According to MACE-MPA-0 (machine-learned potential), tetragonal TaRu₂Co (space group No. 123) has a Hill shear modulus of 113.4 GPa, a Hill Young's modulus E_H of 298.6 GPa, a C11 of 365.2 GPa, a C12 of 194.1 GPa, a C13 of 234.4 GPa and a C33 of 392.9 GPa. According to PET-OMat-S (machine-learned potential), KPS3 (space group C2/m) has a ΔE_f of -0.69 eV per atom. At the RPBE level, hexagonal ordered Ta₀.₅Nb₀.₅P (space group No. 187) (remark: doubtful) shows an avg. Fermi velocity v_F of 3.171 10⁵ m/s. Experiment gives KSbO3 (R-3) a = 5.361, c = 18.211 Å (diffraction). According to r²SCAN, ilmenite-type KSbO₃ has a lattice parameter a of 5.396 Å, a c of 18.31 Å, a ρ of 4.506 g cm⁻³ and an average nearest-neighbour interatomic distance of 2.118 Å. According to LDA (VWN), HfZrV2S8 (space group P2/m) (spins ferromagnetic) has a calculated bandgap energy of 0.00 eV. According to GGA-PBEsol, rhombohedral ordered ZnS₀.₅Te₀.₅ (space group No. 160) has an atomic volume of 23.5 Å^3/atom. Experimentally, LaCrO3 (R-3c) has a volume of 11.79 Å³/atom (diffraction). At the GGA-PBE level, rhombohedral LaCrO₃ (space group No. 167) shows an atomic volume of 11.8 Å^3/atom. According to HSE, LuScGa2O6 (space group P-3m1) has a calculated bandgap energy of 4.54 eV. In experiments on NaMgF3 (Pm-3m), a = 3.96 Å (cubic perovskite, above 900 C). In experiments on NaMgF3 (neighborite, perovskite type, Pcmn, Pnma), the density is 3.058 g/cm³ (X-ray density). According to GGA-PBEsol, NaMgF3 (space group Pm-3m) has a lattice parameter a of 3.911 Å, a ρ of 2.895 g cm⁻³ and an average nearest-neighbour interatomic distance of 2.117 Å. According to DFT-LDA, CuPt-ordered Ga2PAs (space group R3m) has an atomic volume of 21.2 Å^3/atom. According to HSE06@PBE, monoclinic Li₆F₅Br (space group No. 10) (under an applied pressure of 6 GPa) has a calculated E_g^dir of 4.885 eV. According to SevenNet-l3i5+D3(BJ) (machine-learned potential), tetragonal HSe (space group No. 92) has a C44 of 12.14 GPa and a polycrystalline Poisson's ratio ν (Hill average) of 0.306. Experimentally, unstrained Sb2Se2Te (R3m) has a volume of 28.79 Å³/atom (diffraction). According to PET-MAD-S 1.6+D3(BJ) (machine-learned potential), rhombohedral Sb₂Se₂Te (space group No. 160) (+1.5% isotropic strain within the (0001) plane) has an atomic volume of 29.3 Å^3/atom. At the DFT-LDA level, trigonal YMoSe₃ (space group No. 156) (+1.2% isotropic strain within the (0001) plane) shows a DOS near E_F (about ±0.2 eV) of 0.642 states/eV per atom, a spin polarization P close to the Fermi level of -5.12 % and a highest spin magnetic moment among all atomic sites of 0.987 Bohr magnetons. At the GGA-PBE level, trigonal ordered Cd₀.₇₅Zn₀.₂₅Se (space group No. 156) shows a m_e* of 0.07 m_0. At the SCAN level, triclinic SrFe₂P₄O₁₄ (space group No. 2) (collinear AFM, moments changing sign from one (001) plane to the next) shows a magnetization M of 0.00 Bohr magnetons per atom.